HSE12s run on BaAu2Zn2 [I4/mmm] finished: volume = 24 Å³/atom
r2SCAN+rVV10 run on LaCr₂Si₂C [P4/mmm], -1% uniaxial strain along [001] finished: volume = 14 Å³/atom
Stillinger-Weber (force field) run on zinc-blende ZnTe, at 6 GPa finished: volume = 26 Å³/atom; vs experiment: ZnTe (F-43m) at ambient pressure: volume = 28.08 Å³/atom (diffraction)
DFT-HSE06 run on In₇Sb₂ [P3̄1m] finished: volume = 27 Å³/atom
GFN1-xTB (tight binding) run on zinc-blende AlAs [F4̄3m], -1% biaxial strain in the (111) plane finished: volume = 21 Å³/atom; vs experiment: unstrained AlAs (F-43m): volume = 22.67 Å³/atom (diffraction)
PET-OMAD-S (machine-learned potential) run on Ta₂TiVSi₄ [Pmm2] finished: volume = 15 Å³/atom
DFT-r2SCAN run on LaSc₃S₄ [Pm3̄m], -0.75% biaxial strain in the (001) plane finished: volume = 20 Å³/atom
SG4 run on PtAu₃ [C2/m], +2.4% biaxial strain in the (001) plane finished: volume = 17 Å³/atom
DFT-HSE06 run on Al₅P₂AsSb₂ [R3m], -2% biaxial strain in the (0001) plane finished: volume = 24 Å³/atom
r2SCAN+rVV10 run on GeSiC [Imm2] finished: volume = 14 Å³/atom
rMS-RPBEl run on rhombohedral BaBiO₃ finished: volume = 17 Å³/atom; vs experiment: volume = 16.52 Å³/atom (diffraction)
optB88-vdW run on CoSn₂ [Fm3̄m] finished: volume = 21 Å³/atom; vs experiment: CoSn2 (I4/mcm): volume = 18.42 Å³/atom (diffraction)
DFT-r2SCAN run on half-Heusler ScPtSb, -3% biaxial strain in the (110) plane finished: volume = 21 Å³/atom
r2SCAN+D3(BJ)-ATM+SOC run on KLuSe2 [P-3m1] finished: volume = 28 Å³/atom
DFT (LDA) run on KZnAs [P4/nmm] finished: volume = 23 Å³/atom; vs experiment: KZnAs (P63/mmc): volume = 26.43 Å³/atom (diffraction)
DFT-PBEsol run on Sn₅CdS₆ [C2/m] finished: volume = 23 Å³/atom
DFT-HSE06 run on Ga₂Al₄InP₇ [Cm] finished: volume = 21 Å³/atom
vdW-DF-cx run on dhcp Pd [P63/mmc], -1.6% uniaxial strain along [11-20] finished: volume = 15 Å³/atom; vs experiment: unstrained Pd (Fm-3m): volume = 14.71 Å³/atom (diffraction)
DFT-r2SCAN run on AsCu₃ [Pm3̄m], at 3 GPa finished: volume = 12 Å³/atom; vs experiment: AsCu3 (P-3c1) at ambient pressure: volume = 13.48 Å³/atom (diffraction)
SevenNet-l3i5 (machine-learned potential) run on Lu₃ScSe₃O₄ [Amm2] finished: volume = 17 Å³/atom
PET-MAD-S 1.6 (machine-learned potential) run on Ge3Si5 [R3m] finished: volume = 21 Å³/atom
DFT-PBEsol run on Cu₂O [Pn3̄m], -1.5% biaxial strain in the (111) plane finished: volume = 13 Å³/atom; vs experiment: unstrained Cu2O (Pn-3m): volume = 12.96 Å³/atom (diffraction)
rigid-ion Morse (force field) run on Mg3ZnO4 [Cmmm], at 2 GPa finished: volume = 9 Å³/atom
DFT-HSE06 run on cubic inverse perovskite Ca₃GeO finished: volume = 21 Å³/atom; vs experiment: volume = 21.14 Å³/atom (diffraction)
MS-B86bl run on Ti3FeAl4 [P4/mmm] finished: volume = 15 Å³/atom
DFT (LDA) run on Sr2CdSe3 [Immm] finished: volume = 26 Å³/atom
DFT-PBEsol run on CuAl2-type Ta₂Ni, -3% biaxial strain in the (001) plane finished: volume = 15 Å³/atom; vs experiment: unstrained Ta2Ni (I4/mcm): volume = 15.55 Å³/atom (diffraction)
MACE-MPA-0 (machine-learned potential) run on Cs₂TaSI₅ [I4mm] finished: volume = 49 Å³/atom
DFT-r2SCAN run on Cd2Zn3SSe4 [R3m] finished: volume = 24 Å³/atom
r2SCAN+SOC run on TiRu3Al2 [Cmmm] finished: volume = 14 Å³/atom
DFT-r2SCAN run on La₂Rh [R3̄m] (remark: doubtful: it relaxed to a cell whose proportions differ from the given one's by over 8%) finished: volume = 32 Å³/atom
optB88-vdW run on Mg₄IrAgGe₂ [P6̄m2] finished: volume = 18 Å³/atom